Calculated properties

We ran HSE06 on orthorhombic MgBaSeS (Pmm2) and found that its mean distance from Se to its nearest neighbour is 2.579 Å.

When tetragonal In₂Mg₆O (P4/mmm) is calculated with LDA, the volume is 18.1 Å³ per atom.

We ran r2SCAN on tetragonal VY₂AsO₈ (I4̄m2) (remark: doubtful: two programs disagree under PBEsol) and found that its mean distance from As to its 4 nearest neighbours is 1.696 Å.

When MgHg3ZnTe5 (R3m) is calculated with r2SCAN, the volume is 33.8 Å³ per atom.

We ran HISS+SOC on trigonal Pb₂MgSe₃ (P3̄m1) and found that its volume is 26.1 Å³ per atom.

We ran optB86b-vdW on BaInPdCd (R3m) and found that its density of states within about 0.2 eV of the Fermi level is 0.657 states/eV per atom and its mean Fermi velocity is 4.229 10⁵ m/s.

We ran r2SCAN-L on WPt2 (Cmcm) and found that its density of states within about 0.2 eV of the Fermi level is 0.439 states/eV per atom.

When L12 NbCo3 (Pm-3m) is calculated with HSE06, the formation energy is 0.31 eV per atom. Experimentally, NbCo3 (phase not stated) has a formation enthalpy of -14.1 kcal/mol, or -0.153 eV/atom (298 K).

When orthorhombic Rb₂TeS₂ (Cmc2₁) is calculated with PET-OMat-S (machine-learned potential), the volume is 34.2 Å³ per atom.

We ran RPA@r2SCAN on hexagonal ZnIrLa (P6̄m2) and found that its formation energy is -0.51 eV per atom.

We ran MACE-MPA-0 (machine-learned potential) on tetragonal AuGeP₂ (I4̄2d) and found that its formation energy is -0.01 eV per atom.

When CsKNaSb (P-3m1) (-1.5% uniaxial strain along [11-20]) is calculated with LDA, the volume is 37.4 Å³ per atom.

We ran HSE06 on orthorhombic GaZn₄Ge (Pmmm) (remark: doubtful: it includes the strain energy of another functional's geometry) and found that its formation energy is 0.12 eV per atom.

When rhombohedral Al₃RhS₆ (R3̄) is calculated with LDA, the volume is 17.0 Å³ per atom.

We ran r2SCAN on tetragonal GaSrBS₄ (P4/nbm) (remark: doubtful) and found that its hole mass (harmonic mean over directions) is 0.723 m_e.

We ran LMBJ on FeB2 (Pnma) (at 20 GPa) and found that its calculated smallest direct gap is 0.831 eV.

When monoclinic NaKN₂Cl (C2/m) is calculated with r2SCAN, the formation energy is -0.90 eV per atom.

We ran r2SCAN on orthorhombic MoTiSi₂ (Immm) and found that its density of states within about 0.2 eV of the Fermi level is 0.559 states/eV per atom, its mean Fermi velocity is 5.257 10⁵ m/s, its Drude plasma energy (mean over directions) is 5.703 eV and its resistivity times mean free path, ρλ (mean over directions) is 8.930 10⁻¹⁶ Ω m².

We ran vdW-DF-cx on cubic AlPdTiLi (F4̄3m) and found that its bulk modulus is 121 GPa.

We ran r2SCAN on Ag2HgSiSe3Te (Cm) and found that its shortest distance from Se to its first shell of neighbours is 2.285 Å and its longest distance from Se to its first shell of neighbours is 2.775 Å.

When 4H-copper (P6₃/mmc) is calculated with LDA, the volume is 10.9 Å³ per atom. Experiment gives Cu (Fm-3m) a volume of 11.58 Å³/atom (diffraction).

When B2 NiMn (Pm-3m) (+1.5% uniaxial strain along [111]) is calculated with r2SCAN, the lattice constant a is 2.932 Å, the density is 7.486 g/cm³, the mean distance to the nearest neighbour is 2.529 Å, the shortest distance from Mn to its first shell of neighbours is 2.529 Å, the longest distance from Mn to its first shell of neighbours is 2.569 Å and the mean transverse strain is -0.259 %. Experiment gives unstrained NiMn (Pm-3m) a = 2.98 Å (diffraction).

When orthorhombic Al₂BaSe₂Te₂ (Cccm) (uniaxial [100] strain of -2%) is calculated with r2SCAN, the calculated smallest direct gap is 2.965 eV.

When tetragonal BVO₄ (I4₁/amd) is calculated with PBEsol, the bulk modulus is 274 GPa.